Q: What does DFT (r2SCAN) give for trigonal As2Be2Mg (P-3m1, #164)?
A: The density is 4.017 g/cm³, the mean distance to the nearest neighbour is 2.391 Å, the lattice constant a is 3.782 Å, the lattice constant c is 6.413 Å and the mean distance from the As site to its 4 nearest neighbours is 2.304 Å.
Measurements on As2Be2Mg (P-3m1) find a = 3.781 Å (Guinier powder X-ray diffraction).

Q: What does DFT (r2SCAN) give for tetragonal Ca2La4Pd5Pt (I4/mmm, #139)?
A: The density is 7.945 g/cm³, the mean distance to the nearest neighbour is 3.116 Å, the lattice constant a is 5.133 Å, the lattice constant c is 21.62 Å, the mean distance from Pd to its 8 nearest neighbours is 3.132 Å and the mean distance from Pt to its 8 nearest neighbours is 3.157 Å.

Task: estimate the DFT (PBEsol) result for Hf2Mo2CN3 (P4/mmm).
Answer: density 11.65 g/cm³, mean distance to the nearest neighbour 2.195 Å, lattice constant a 4.390 Å, lattice constant c 4.460 Å and mean distance from the Mo site to its 6 nearest neighbours 2.207 Å

Task: estimate the DFT (r2SCAN) result for rhombohedral Ba8NiPt3 (R-3m, #166).
Answer: density 5.307 g/cm³, mean distance to the nearest neighbour 3.117 Å, lattice constant a 9.138 Å, lattice constant c 22.62 Å, mean distance from Pt to its 6 nearest neighbours 3.128 Å and mean distance from Ni to its 6 nearest neighbours 3.110 Å

Task: estimate the DFT (r2SCAN) result for AgPdSn2 (P4/mmm).
Answer: density 9.153 g/cm³, mean distance to the nearest neighbour 2.948 Å, lattice constant a 3.230 Å, lattice constant c 7.856 Å and mean distance from the Pd site to its 12 nearest neighbours 2.996 Å

Q: What does DFT (r2SCAN) give for Ag2Cu3Al3 (R32)?
A: The density is 7.049 g/cm³, the mean distance to the nearest neighbour is 2.495 Å, the lattice constant a is 6.697 Å, the lattice constant c is 8.866 Å and the mean distance from the Cu site to its 14 nearest neighbours is 2.822 Å.

Task: estimate the DFT (PBEsol) result for tetragonal MgN2Rh2Sr (P4/mmm, #123).
Answer: density 6.073 g/cm³, mean distance to the nearest neighbour 2.084 Å, lattice constant a 5.030 Å, lattice constant c 3.736 Å and mean distance from the Sr site to its 4 nearest neighbours 2.515 Å

Q: What does DFT (r2SCAN) give for rhombohedral IrLu2Ni3 (R-3m, #166)?
A: The density is 13.18 g/cm³, the mean distance to the nearest neighbour is 2.637 Å, the lattice constant a is 4.952 Å, the lattice constant c is 12.78 Å and the mean distance from the Lu site to its 16 nearest neighbours is 2.989 Å.

Q: What does DFT (r2SCAN) give for orthorhombic B3In2N2Sb3 (Imm2, #44)?
A: The density is 6.057 g/cm³, the mean distance to the nearest neighbour is 2.143 Å, the lattice constant a is 3.261 Å, the lattice constant b is 3.303 Å, the lattice constant c is 33.36 Å and the mean distance from the N site to its 2 nearest neighbours is 1.808 Å.

Task: estimate the r2SCAN+D3(BJ) result for tetragonal H4LiNS4W (I-4, #82).
Answer: density 3.036 g/cm³, mean distance to the nearest neighbour 1.686 Å, lattice constant a 7.899 Å, lattice constant c 5.909 Å and mean distance from the Li site to its 4 nearest neighbours 2.443 Å

Q: What does DFT (r2SCAN) give for hexagonal AlC2GeTi4 (P-6m2, #187)?
A: The density is 4.817 g/cm³, the mean distance to the nearest neighbour is 2.286 Å, the lattice constant a is 3.069 Å, the lattice constant c is 13.31 Å and the mean distance from the Al site to its 12 nearest neighbours is 2.973 Å.

Q: What does DFT (r2SCAN) give for wurtzite BP (P6_3mc, #186)?
A: The density is 2.972 g/cm³, the mean distance to the nearest neighbour is 1.959 Å, the lattice constant a is 3.191 Å, the lattice constant c is 5.296 Å and the shortest distance from B to another atom is 1.959 Å.
In experiments on BP (cubic, F-43m), the density is 2.97 g/cm³.

Task: estimate the DFT (r2SCAN) result for orthorhombic BaGe6Pt2Sr (Amm2, #38).
Answer: density 8.251 g/cm³, mean distance to the nearest neighbour 2.685 Å, lattice constant c 10.17 Å, mean distance from Ba to its 17 nearest neighbours 3.455 Å and mean distance from Sr to its 17 nearest neighbours 3.445 Å

Q: What does DFT (PBEsol) give for orthorhombic AlPtY2 (Amm2, #38)?
A: The density is 7.238 g/cm³, the mean distance to the nearest neighbour is 2.742 Å, the lattice constant a is 3.883 Å, the lattice constant b is 4.272 Å, the lattice constant c is 11.06 Å and the mean distance from the Y site to its 7 nearest neighbours is 3.082 Å.

Task: estimate the DFT (r2SCAN) result for tetragonal AlPd2Rh (P4/mmm, #123).
Answer: density 10.01 g/cm³, mean distance to the nearest neighbour 2.683 Å, lattice constant a 3.794 Å, lattice constant c 3.950 Å and mean distance from the Pd site to its 12 nearest neighbours 2.720 Å

Task: estimate the DFT (r2SCAN) result for RbMgSbI6 (P312).
Answer: density 3.954 g/cm³, mean distance to the nearest neighbour 3.031 Å, lattice constant a 7.683 Å, lattice constant c 8.158 Å and mean distance from the I site to its 2 nearest neighbours 2.989 Å

Q: What does DFT (r2SCAN) give for trigonal Au2CaP2Sr (P-3m1, #164)?
A: The density is 7.353 g/cm³, the mean distance to the nearest neighbour is 2.726 Å, the lattice constant a is 4.303 Å, the lattice constant c is 8.219 Å and the mean distance from the Au site to its 3 nearest neighbours is 2.485 Å.

Task: estimate the DFT (r2SCAN) result for triclinic AlCu2GaS3Se (P1, #1).
Answer: density 4.306 g/cm³, mean distance to the nearest neighbour 2.294 Å, lattice constant a 5.374 Å, lattice constant b 5.385 Å, lattice constant c 6.524 Å and mean distance from the Ga site to its 4 nearest neighbours 2.326 Å

Task: estimate the DFT (r2SCAN) result for rhombohedral Ca2Ga3Mg (R-3m, #166).
Answer: density 4.003 g/cm³, mean distance to the nearest neighbour 2.972 Å, lattice constant a 5.758 Å, lattice constant c 13.59 Å and mean distance from the Ga site to its 6 nearest neighbours 2.856 Å

Task: estimate the hybrid DFT (HSE06) result for KLi3O2 (Pn-3m).
Answer: density 1.966 g/cm³, mean distance to the nearest neighbour 2.327 Å, lattice constant a 5.374 Å, mean distance from Li to its 4 nearest neighbours 2.327 Å and mean distance from K to its 4 nearest neighbours 2.327 Å

Task: estimate the DFT (r2SCAN) result for orthorhombic O3PdSr (Cmcm, #63).
Answer: density 6.557 g/cm³, mean distance to the nearest neighbour 2.115 Å, lattice constant a 3.166 Å, lattice constant b 10.21 Å, lattice constant c 7.583 Å and mean distance from Sr to its 8 nearest neighbours 2.543 Å

Q: What does DFT (r2SCAN) give for trigonal Ge2In2La (P-3m1, #164)?
A: The density is 6.528 g/cm³, the mean distance to the nearest neighbour is 2.860 Å, the lattice constant a is 4.643 Å, the lattice constant c is 7.000 Å and the mean distance from the In site to its 4 nearest neighbours is 2.777 Å.

Q: What does r2SCAN+rVV10 give for trigonal S7SeSn3Zr (P3m1, #156)?
A: The density is 4.440 g/cm³, the mean distance to the nearest neighbour is 2.584 Å, the lattice constant a is 3.685 Å, the lattice constant c is 23.88 Å and the mean distance from the Zr site to its 6 nearest neighbours is 2.568 Å.

Task: estimate the DFT (PBEsol) result for rhombohedral NiPt2Te6 (R-3, #148).
Answer: density 9.544 g/cm³, mean distance to the nearest neighbour 2.607 Å, lattice constant a 6.884 Å, lattice constant c 15.45 Å, mean distance from Pt to its 6 nearest neighbours 2.688 Å and mean distance from Ni to its 6 nearest neighbours 2.585 Å

Q: What does DFT (r2SCAN) give for Ba2Mg2TeSe3 (Pm)?
A: The density is 4.881 g/cm³, the mean distance to the nearest neighbour is 2.931 Å, the lattice constant a is 7.433 Å, the lattice constant b is 4.266 Å, the lattice constant c is 7.777 Å and the β of the conventional cell is 108.4 °.

Task: estimate the DFT (r2SCAN) result for hexagonal CuSe2W (P6_3mc, #186).
Answer: density 9.393 g/cm³, mean distance to the nearest neighbour 2.465 Å, lattice constant a 3.306 Å, lattice constant c 15.14 Å and mean distance from the W site to its 7 nearest neighbours 2.671 Å

Q: What does DFT (r2SCAN) give for rhombohedral SiZn (R-3m, #166)?
A: The density is 5.333 g/cm³, the mean distance to the nearest neighbour is 2.635 Å, the lattice constant a is 2.635 Å, the lattice constant c is 29.04 Å and the mean distance from the Si site to its 12 nearest neighbours is 2.734 Å.

Task: estimate the DFT (r2SCAN) result for monoclinic AlRu (Pm, #6).
Answer: density 7.774 g/cm³, mean distance to the nearest neighbour 2.516 Å, lattice constant a 6.190 Å, lattice constant b 3.003 Å, lattice constant c 6.569 Å and β of the conventional cell 116.4 °
Experiment gives AlRu (B2, Pm-3m) a density of 7.95 g/cm³.

Q: What does DFT (r2SCAN) give for cubic RuW3 (Pm-3n, #223)?
A: The density is 17.55 g/cm³, the mean distance to the nearest neighbour is 2.564 Å, the lattice constant a is 4.980 Å and the mean distance from the W site to its 14 nearest neighbours is 2.894 Å.

Task: estimate the DFT (r2SCAN) result for α-PbO2-type GeO2 (Pbcn).
Answer: density 6.346 g/cm³, mean distance to the nearest neighbour 1.866 Å, lattice constant a 4.310 Å, lattice constant b 5.326 Å, lattice constant c 4.771 Å and mean distance from the Ge site to its 7 nearest neighbours 2.040 Å
Measurements on GeO2 (rutile structure, P42/mnm) find a density of 6.279 g/cm³ (298 K).

Q: What does hybrid DFT (HSE06) give for cubic CaO3Zr?
A: The density is 4.312 g/cm³, the mean distance to the nearest neighbour is 2.221 Å, the lattice constant a is 4.102 Å and the mean distance from the Zr site to its 6 nearest neighbours is 2.051 Å.
Experimentally, it has a = 4.02 Å (diffraction). Experimentally, CaO3Zr (perovskite type, Pnma) has a density of 4.621 g/cm³ (X-ray cell volume).

Q: What does DFT (PBEsol) give for monoclinic AlAs3NSb3 (Cm, #8)?
A: The density is 5.454 g/cm³, the mean distance to the nearest neighbour is 2.350 Å, the lattice constant a is 15.40 Å, the lattice constant b is 3.860 Å, the lattice constant c is 6.463 Å and the β of the conventional cell is 90.59 °.